Calculated properties

Calculations on SnPb3CGe3 (Amm2) with r2SCAN meta-GGA yield a theoretical density of 7.325 g/cm³, a mean nearest-neighbour distance of 2.530 Å, a lattice parameter a of 4.202 Å, a lattice parameter b of 8.621 Å, a unit-cell parameter c of 12.14 Å and an average distance from Pb to the nearest atom of 2.488 Å. Calculations on tetragonal MgPbO2 (P4mm) with r2SCAN+rVV10 yield a theoretical density of 6.236 g/cm³, a mean nearest-neighbour distance of 2.127 Å and an avg. distance from Mg to its 4 NNs of 1.992 Å. With DFT (PBE), we obtain for monoclinic MgSn3PbSe3Te2 (Cm) a theoretical density of 6.084 g/cm³, a mean nearest-neighbour distance of 2.882 Å, a lattice parameter a of 13.76 Å, a lattice parameter b of 6.226 Å, a unit-cell parameter c of 9.721 Å and a β (conventional cell) of 134.9 degrees. Calculations on HfSnSi2O8 (Fmm2) with r2SCAN meta-GGA yield a theoretical density of 2.884 g/cm³, a mean nearest-neighbour distance of 1.710 Å, a lattice parameter a of 5.543 Å, a lattice parameter b of 13.36 Å, a unit-cell parameter c of 14.97 Å and an avg. distance from Hf to its 4 NNs of 1.915 Å. With DFT (PBEsol), we obtain for monoclinic In3GaN4 (C2/m) a theoretical density of 8.296 g/cm³, a mean nearest-neighbour distance of 2.192 Å, a lattice parameter a of 10.16 Å, a lattice parameter b of 4.573 Å, a unit-cell parameter c of 9.063 Å and a β (conventional cell) of 116.6 degrees. Calculations on cubic LaLuB12 (Fm-3m) with r2SCAN meta-GGA yield a theoretical density of 5.296 g/cm³, a mean nearest-neighbour distance of 1.835 Å, a lattice parameter a of 8.224 Å, an avg. distance from Lu to its 24 NNs of 3.021 Å and an avg. distance from La to its 24 NNs of 3.021 Å. With r2SCAN+D3(BJ), we obtain for rhombohedral AsP3 (R-3m) a theoretical density of 3.960 g/cm³, a mean nearest-neighbour distance of 2.302 Å, a lattice parameter a of 7.068 Å, a unit-cell parameter c of 9.762 Å, an avg. distance from As to its 3 NNs of 2.443 Å and an avg. distance from P to its 3 NNs of 2.318 Å. Calculations on LiBiO3 (R-3) with r2SCAN meta-GGA yield a theoretical density of 7.050 g/cm³, a mean nearest-neighbour distance of 2.089 Å, a lattice parameter a of 5.457 Å, a unit-cell parameter c of 14.46 Å and an avg. distance from Li to its 6 NNs of 2.249 Å. Calculations on rhombohedral Fe4Te7S (R3) with DFT (PBE) yield a theoretical density of 8.081 g/cm³, a mean nearest-neighbour distance of 2.523 Å, a lattice parameter a of 8.703 Å, a unit-cell parameter c of 10.80 Å, an avg. distance from Te to its 4 NNs of 2.626 Å and an avg. distance from S to its 4 NNs of 2.521 Å. Calculations on tetragonal AlGa (P4/mmm) with r2SCAN meta-GGA yield a theoretical density of 4.869 g/cm³, a mean nearest-neighbour distance of 2.829 Å, an avg. distance from Al to its 12 NNs of 2.860 Å and an avg. distance from Ga to its 12 NNs of 2.860 Å. With DFT (PBE), we obtain for Sc2AlInO6 (R3) a theoretical density of 4.814 g/cm³, a mean nearest-neighbour distance of 1.995 Å, a lattice parameter a of 5.260 Å, a unit-cell parameter c of 14.15 Å, an avg. distance from In to its 6 NNs of 2.225 Å and an avg. distance from Al to its 6 NNs of 1.963 Å. Calculations on orthorhombic zirconium germanate (Pmn2_1) with DFT (PBEsol) yield a theoretical density of 3.494 g/cm³, a mean nearest-neighbour distance of 1.833 Å, a lattice parameter a of 3.848 Å and an avg. distance from Zr to its 5 NNs of 2.019 Å. In the lab, CsGaSe3 (P21/c) shows a = 7.727, b = 13.014, c = 6.705 Å (X-ray diffraction, on the paper's own axes). Calculations on monoclinic CsGaSe3 (P2_1/c) with DFT (PBE) yield a theoretical density of 4.099 g/cm³, a mean nearest-neighbour distance of 2.676 Å, a lattice parameter a of 7.943 Å, a lattice parameter b of 13.30 Å, a unit-cell parameter c of 6.978 Å and a β (conventional cell) of 104.9 degrees. Calculations on tetragonal Sn2TeSe (P4/mmm) with DFT (PBE) yield a theoretical density of 6.064 g/cm³, a mean nearest-neighbour distance of 3.119 Å, an avg. distance from Te to its 6 NNs of 3.121 Å and an avg. distance from Se to its 6 NNs of 3.121 Å. Calculations on triclinic Ga6AsP3N2 (P1) with DFT (PBEsol) yield a theoretical density of 5.002 g/cm³, a mean nearest-neighbour distance of 2.103 Å, a lattice parameter a of 5.943 Å, a lattice parameter b of 6.275 Å, a unit-cell parameter c of 6.304 Å and an avg. distance from P to its 4 NNs of 2.354 Å. Calculations on monoclinic In2Ga2AsSc3N8 (Pm) with r2SCAN meta-GGA yield a theoretical density of 5.214 g/cm³, a mean nearest-neighbour distance of 2.032 Å, a lattice parameter a of 6.147 Å, a lattice parameter b of 3.509 Å, a unit-cell parameter c of 10.20 Å and a β (conventional cell) of 90.31 degrees. Calculations on rhombohedral SnPt2Se6 (R-3) with PBE+D3(BJ) yield a theoretical density of 8.405 g/cm³, a mean nearest-neighbour distance of 2.550 Å, a lattice parameter a of 6.588 Å, a unit-cell parameter c of 15.50 Å, an avg. distance from Pt to its 6 NNs of 2.534 Å and an avg. distance from Sn to its 6 NNs of 2.722 Å. Calculations on monoclinic In3GaAl4P6As2 (Cm) with DFT (PBE) yield a theoretical density of 3.792 g/cm³, a mean nearest-neighbour distance of 2.436 Å, a lattice parameter a of 14.01 Å, a lattice parameter b of 8.109 Å, a unit-cell parameter c of 8.090 Å and a β (conventional cell) of 125.2 degrees. Calculations on rhombohedral BaSc2B2O7 (R32) with DFT (PBEsol) yield a theoretical density of 2.857 g/cm³, a mean nearest-neighbour distance of 1.617 Å, a lattice parameter a of 5.245 Å, a unit-cell parameter c of 26.41 Å and an avg. distance from Sc to its 4 NNs of 1.965 Å. With DFT (PBEsol), we obtain for GeSnSi4N8 (Pm) a theoretical density of 4.246 g/cm³, a mean nearest-neighbour distance of 1.762 Å, a lattice parameter a of 7.755 Å, a lattice parameter b of 3.017 Å, a unit-cell parameter c of 7.901 Å and a β (conventional cell) of 118.4 degrees. With DFT (PBEsol), we obtain for monoclinic SnSiSe4 (P2_1/c) a theoretical density of 5.542 g/cm³, a mean nearest-neighbour distance of 2.506 Å, a lattice parameter a of 6.174 Å, a lattice parameter b of 6.941 Å, a unit-cell parameter c of 6.478 Å and a β (conventional cell) of 92.97 degrees. Calculations on TaZrTeS3 (Pm) with PBE+D3(BJ) yield a theoretical density of 6.267 g/cm³, a mean nearest-neighbour distance of 2.542 Å, a lattice parameter a of 6.107 Å, a lattice parameter b of 3.519 Å, a unit-cell parameter c of 6.116 Å and a β (conventional cell) of 90.88 degrees. With DFT (PBEsol), we obtain for monoclinic HfSiGeN4 (Cm) a theoretical density of 7.460 g/cm³, a mean nearest-neighbour distance of 1.883 Å, a lattice parameter a of 10.18 Å, a lattice parameter b of 5.918 Å, a unit-cell parameter c of 5.985 Å and a β (conventional cell) of 124.1 degrees. Calculations on Y2Hf2ZrTi3 (Fmm2) with DFT (PBE) yield a theoretical density of 6.973 g/cm³, a mean nearest-neighbour distance of 2.997 Å, a lattice parameter a of 6.430 Å, a lattice parameter b of 9.989 Å, a unit-cell parameter c of 11.41 Å and an avg. distance from Zr to its 12 NNs of 3.215 Å. With DFT (PBE), we obtain for rhombohedral Mg3ZnSi4N8 (R-3m) a theoretical density of 4.347 g/cm³, a mean nearest-neighbour distance of 1.996 Å, a lattice parameter a of 5.696 Å, a unit-cell parameter c of 14.79 Å, an avg. distance from Zn to its 6 NNs of 2.190 Å and an avg. distance from Mg to its 6 NNs of 2.186 Å. With DFT (PBE), we obtain for monoclinic CrMo3FeCoB4 (Pm) a theoretical density of 8.243 g/cm³, a mean nearest-neighbour distance of 2.080 Å, a lattice parameter a of 5.640 Å, a lattice parameter b of 3.145 Å, a unit-cell parameter c of 5.654 Å and a β (conventional cell) of 90.44 degrees. Calculations on ZnCdO2 (P-4m2) with DFT (PBE) yield a theoretical density of 6.011 g/cm³, a mean nearest-neighbour distance of 2.066 Å, an avg. distance from Cd to its 4 NNs of 2.217 Å and an avg. distance from Zn to its 4 NNs of 2.015 Å. With DFT (PBEsol), we obtain for trigonal MgCd3Zn4O8 (P3m1) a theoretical density of 5.818 g/cm³, a mean nearest-neighbour distance of 2.001 Å, a lattice parameter a of 6.727 Å, a unit-cell parameter c of 5.470 Å, an avg. distance from Cd to its 4 NNs of 2.169 Å and an avg. distance from Mg to its 4 NNs of 1.959 Å. With DFT (PBEsol), we obtain for HfWVIrO8 (Pmmm) a theoretical density of 9.114 g/cm³, a mean nearest-neighbour distance of 1.965 Å, a lattice parameter a of 3.135 Å, a lattice parameter b of 6.527 Å, a unit-cell parameter c of 6.532 Å and an avg. distance from V to its 6 NNs of 2.021 Å. Calculations on Cs3VCr2F12 (Amm2) with DFT (PBEsol) yield a theoretical density of 4.218 g/cm³, a mean nearest-neighbour distance of 2.091 Å, a lattice parameter a of 3.878 Å, a lattice parameter b of 16.58 Å, a unit-cell parameter c of 9.570 Å and an avg. distance from V to its 6 NNs of 1.922 Å. Calculations on monoclinic SnGeSi8C10 (Pm) with DFT (PBEsol) yield a theoretical density of 4.021 g/cm³, a mean nearest-neighbour distance of 1.901 Å, a lattice parameter a of 5.453 Å, a lattice parameter b of 3.145 Å, a unit-cell parameter c of 13.04 Å and a β (conventional cell) of 98.02 degrees. Calculations on HfGe2Si3N8 (Pm) with DFT (PBEsol) yield a theoretical density of 5.111 g/cm³, a mean nearest-neighbour distance of 1.778 Å, a lattice parameter a of 7.915 Å, a lattice parameter b of 3.047 Å, a unit-cell parameter c of 7.922 Å and a β (conventional cell) of 117.8 degrees.